Calculated properties

Zr₂Br₅Cl₃ (P1) by PET-MAD-S 1.6+D3(BJ) (machine-learned potential) → formation energy -1.95 eV per atom
WMoS₂Se₂ (Pm) by DFT-LDA (remark: doubtful: it includes the strain energy of another functional's geometry) → formation energy -0.85 eV per atom
InSe (Pnnm) by r2SCAN+D3(BJ) → formation energy -0.65 eV per atom [experiment: InSe (phase not stated): formation enthalpy = -120 kJ/mol]
Ti3VO8 (Cm) by r2SCAN meta-GGA → formation energy -3.19 eV per atom
PtCu₅ (C2/m) by r2SCAN meta-GGA → formation energy -0.10 eV per atom
SnSiO4 (P2) by MACE-MPA-0 (machine-learned potential) → formation energy -2.21 eV per atom
Pd₅Cu₂ (C2/m) by PET-OMat-S (machine-learned potential) → formation energy -0.07 eV per atom
WSeTe (P-3m1), 2D slab, 1 ML by PET-OMat-S+D3(BJ) (machine-learned potential) → formation energy -0.17 eV per atom
Ga₂LaYO₆ (R32) by LAK (remark: doubtful: it includes the strain energy of another functional's geometry) → formation energy -3.01 eV per atom
β-Ag2Te (P21/c) by PET-OMat-S+D3(BJ) (machine-learned potential) → formation energy -0.04 eV per atom [experiment: formation enthalpy = -36 kJ/mol (monoclinic, 298 K)]
TaP4 (P4/mmm) by DFT (PBE) (remark: doubtful: it includes the strain energy of another functional's geometry) → formation energy -0.22 eV per atom
InTaO₄ (Cmcm) by DFT (PBEsol) (remark: doubtful: it includes the strain energy of another functional's geometry) → formation energy -2.20 eV per atom
VS₂ (P6₃/mmc) by SevenNet-0 (machine-learned potential) (remark: doubtful: it includes the strain energy of another functional's geometry) → formation energy -0.81 eV per atom
Mg₂Bi₃SbO₁₂ (Cmm2) by SevenNet-l3i5 (machine-learned potential) → formation energy -1.37 eV per atom
Ti₂Rh₃Co₃ (P-4m2) by DFT (PBE) → formation energy -0.43 eV per atom
chalcopyrite ZnGeP2 (I-42d) by DFT-LDA → formation energy -0.23 eV per atom [experiment: formation enthalpy = -96.7 kJ/mol]
Sn₃Si₂CGe₄ (Imm2) by DFT (PBEsol) → formation energy 0.18 eV per atom
BiSb₃Te₆ (Pm), 2D slab, 1 ML by PET-OMat-S+D3(BJ) (machine-learned potential) → formation energy -0.07 eV per atom
HgZnSe₂ (R3m) by SevenNet-l3i5 (machine-learned potential) → formation energy -0.43 eV per atom
TiHfCN (P4mm) by optB88-vdW → formation energy -1.61 eV per atom
tetragonal YOCl (P4/nmm) by DFT-LDA (remark: doubtful: it includes the strain energy of another functional's geometry) → formation energy -3.58 eV per atom [experiment: formation enthalpy = -1020 kJ/mol (powder, 298 K, oxide melt drop solution calorimetry)]
SnSiC₂ (P6₃mc) by MACE-MPA-0 (machine-learned potential) → formation energy 0.37 eV per atom
PdNiAl₃ (P3m1) by DFT-LDA → formation energy -0.72 eV per atom
InTe (R3m), 2D slab, 1 ML by PET-OMAD-S (machine-learned potential) (remark: doubtful: it includes the strain energy of another functional's geometry) → formation energy -0.27 eV per atom
HfSnS₃O (Cm) by r2SCAN meta-GGA → formation energy -1.41 eV per atom
Li₂TaNbO₆ (C2) by DFT (PBE) → formation energy -2.59 eV per atom
ZrGeO₄ (C2/m) by r2SCAN meta-GGA (remark: doubtful: it includes the strain energy of another functional's geometry) → formation energy -2.67 eV per atom
MnCoNi (P3m1) by DFT (PBEsol) → formation energy 0.04 eV per atom
CoSnO₃ (R-3) by DFT (PBE) (remark: doubtful: it includes the strain energy of another functional's geometry) → formation energy -1.05 eV per atom
MgCdZn₃S₅ (R3m) by DFT-LDA → formation energy -0.95 eV per atom
PbSiCS (R3m), sheet, 1 layer by PBE+D3(BJ) → formation energy 0.43 eV per atom
rutile GeO₂ by RPBE (remark: doubtful: it includes the strain energy of another functional's geometry) → formation energy -1.34 eV per atom [experiment: formation enthalpy = -580 kJ/mol (α, tetragonal)]